[PBEsol+U] copper(I) sulfide (space group Cmcm): θ_D^el = 257.2 K; vs measured: Cu2S (phase not stated): Debye temperature = 145 K
[r²SCAN] Ba3O9RuSn2 (space group P-3m1) (remark: doubtful): DOS within ~0.4 eV of E_F = 0.205 states/eV per atom, electron spin polarization in an energy window around E_F = -97.45 %
[rev-vdW-DF2] Al2SeS (space group P-6m2): directionally averaged hole effective mass (harmonic mean) = 0.492 m_e, modulus of rigidity (Hill average) = 20.29 GPa, Young's modulus E in the Hill approximation = 50.48 GPa, elastic stiffness c11 = 102.4 GPa, elastic stiffness c12 = 26.97 GPa
[r²SCAN] NiO6Pr2Ti (space group Fm-3m), at 12 GPa: magnetic moment = 0.60 Bohr magnetons per atom
[HSE06] MoSi6W2 (space group C222), -1% uniaxial strain along [001] (remark: doubtful: it includes the strain energy of another functional's geometry): strain energy per atom = -0.362 meV/atom
[GGA-PBEsol] C14 Cr2Ta, at 20 GPa: frequency of the lowest Γ-point optical mode (negative values denote imaginary frequencies) = 93.46 1/cm
[PET-MAD-S 1.6 (machine-learned potential)] platinum digermanide (space group Pnnm): average volume per atom = 17.8 Å3/atom; vs measured: volume = 17.39 Å³/atom (diffraction)
[r²SCAN+rVV10] AgGa2Zr6 (space group P-62m), on the lattice of Zr6CoGa2: DOS within ~0.2 eV of E_F = 0.907 states/eV per atom
[GGA-PBEsol] ZnIn2Se4 (space group I-4), +2.25% biaxial strain in the (001) plane, other dimensions held (remark: without LO-TO splitting): highest optical phonon frequency at Γ = 203 1/cm
[r²SCAN] L12 Pt3Ti, +2.4% biaxial strain in the (001) plane: density ρ = 17.02 g/cm3, mean NN distance = 2.774 angstrom, smallest first-neighbour distance of titanium = 2.774 angstrom, longest Ti–X distance (X = first-shell neighbor) = 2.842 angstrom, (001) out-of-plane strain = -2.558 %
[GGA-PBE] Se4SnTa, 2D sheet: DOS within ~0.2 eV of E_F = 0.571 states/eV per atom
[HSE06@PBE] LaLuO6Y2 (space group P3m1): calculated lowest direct band-gap energy E_dir = 6.221 eV
[MS2] In2GaAlO6 (space group R3): directionally averaged hole effective mass (harmonic mean) = 1.899 m_e
[GGA-PBE] CoRu (space group R-3m) (remark: not the ground state; doubtful): electron spin polarization in an energy window around E_F = -4.60 %, largest single-site spin moment (m_max) = 0.866 Bohr magnetons
[PBE+D3(BJ)] calcium nitride fluoride (space group P-3m1): frequency of the lowest Γ-point optical mode (negative values denote imaginary frequencies) = 20.21 1/cm
[GGA-PBEsol] GeSi7 (space group Pm): average volume per atom = 20.3 Å3/atom